Simulation summary

Crystal	Space group	System	Method	Remark	Result	measured
MoAuLiSe<sub>4</sub>	I-4	-	PBEsol0	-	theoretical band gap 0.84 eV	-
Ru<sub>3</sub>Fe	C2/m	-	MACE-MPA-0 (machine-learned potential)	not the ground state	shear modulus (Hill average) 150.5 GPa; Young's modulus (Hill average) 374.8 GPa; Poisson's ratio (Hill average) 0.245; longitudinal speed of sound in a polycrystal 6.343 km/s; transverse speed of sound in a polycrystal 3.687 km/s; elastic Debye temperature 512.0 K	-
AlInCaCl<sub>4</sub>F<sub>2</sub>	C2	-	PBEsol	-	mean electronic relative permittivity 3.019; long-wavelength refractive index (mean over directions) 1.738	-
RuTi<sub>3</sub>	Immm	same cell size and shape as Zr<sub>3</sub>Ru	r²SCAN+D3(BJ)+SOC	-	density of states within about 0.2 eV of the Fermi level 1.156 states/eV per atom; mean Fermi velocity 1.996 10⁵ m/s	-
Pd<sub>3</sub>Sc<sub>2</sub>Mg	P4/mmm	2.5 GPa	r²SCAN+SOC	-	volume 16.8 Å³ per atom	-
rock-salt BaTe	Fm-3m	-	PBEsol	-	volume 42.0 Å³ per atom	volume = 42.62 Å³/atom (diffraction)
Co<sub>5</sub>Si	P2/m	-	r²SCAN+rVV10	-	net moment 1.35 μB per atom	-
Ga2AlNP2	I-4m2	+3% uniaxial strain along [001]	r²SCAN	-	lattice constant a 3.615 Å; lattice constant c 15.82 Å; density 3.894 g/cm³; mean distance to the nearest neighbour 2.202 Å; shortest distance from P to its first shell of neighbours 2.322 Å; longest distance from P to its first shell of neighbours 2.326 Å	-
Li<sub>2</sub>Ag<sub>3</sub>NaSb<sub>2</sub>	P3m1	-	HSE06	-	theoretical band gap 0.00 eV	-
Mg2Zn3S4Te	R3m	-0.75% biaxial strain in the (0001) plane	SevenNet-0 (machine-learned potential)	without LO-TO splitting	top optical phonon 375 cm⁻¹	-
Pt<sub>2</sub>HfTe<sub>6</sub>	R-3	-	HSE06+D3(BJ)	doubtful: it relaxed to a cell whose proportions differ from the given one's by over 8%	energy of formation -0.52 eV per atom	-
Bi<sub>2</sub>TeO<sub>6</sub>	Ccce	-	DD-RSH-CAM+SOC	-	theoretical band gap 3.29 eV	-
Al<sub>3</sub>NiCoRu	P4mm	-1% (001) biaxial strain	MS-B86bl	-	volume 12.1 Å³ per atom	-
AlTa<sub>2</sub>	Cmcm	-	PET-OMat-S (machine-learned potential)	doubtful: it relaxed to a cell whose proportions differ from the given one's by over 8%	energy of formation -0.14 eV per atom	AlTa2 (P42/mnm): formation enthalpy = -34.2 kJ/mol (298 K, Knudsen effusion mass spectrometry)
Pb<sub>2</sub>TiS<sub>3</sub>Se<sub>3</sub>	P3m1	-	HSE06+D3(BJ)	-	theoretical smallest direct gap 0.905 eV	-
HgSnSe	P3m1	-	PBEsol	-	elastic constant C44 18.78 GPa; Poisson's ratio (Hill average) 0.309; longitudinal speed of sound in a polycrystal 2.336 km/s; transverse speed of sound in a polycrystal 1.229 km/s; elastic Debye temperature 137.5 K	-
AlGaB<sub>2</sub>N<sub>4</sub>	Pm	-	PBEsol	-	bulk modulus 265 GPa	-
Zn<sub>2</sub>Cd<sub>2</sub>SeTe<sub>3</sub>	P3m1	-	PET-OMat-S (machine-learned potential)	-	energy of formation -0.47 eV per atom	-
Mo<sub>2</sub>P<sub>3</sub>	P-6m2	+2.25% (0001) biaxial strain	OFR2	-	density of states within about 0.2 eV of the Fermi level 0.205 states/eV per atom; energy relative to the unstrained cell 12.58 meV/atom; mean in-plane stress, positive in tension 5.728 GPa	-
Sr<sub>2</sub>H<sub>4</sub>Se<sub>3</sub>S	Cm	-	rVV10	-	hole mass (harmonic mean over directions) 0.662 m_e; highest zone-centre vibration of the computed cell 2559 cm⁻¹; energy of mixing from SrH2S2 and SrH2Se2 in the P-3m1 structure 1.360 meV/atom	-
AlPSeS<sub>2</sub>	C2/m	-	r²SCAN+D3(BJ)	-	volume 23.8 Å³ per atom	-
Pd5CdAs	P4/mmm	-	vdW-DF-C09	-	density of states within about 0.2 eV of the Fermi level 0.336 states/eV per atom	-
AgCo<sub>2</sub>La	P4/mmm	-	MACE-MPA-0 (machine-learned potential)	without LO-TO splitting	top optical phonon 177 cm⁻¹	-
Pt<sub>2</sub>MoW	Pmmm	-	optB88-vdW	-	density of states within about 0.2 eV of the Fermi level 0.837 states/eV per atom; mean Fermi velocity 3.594 10⁵ m/s	-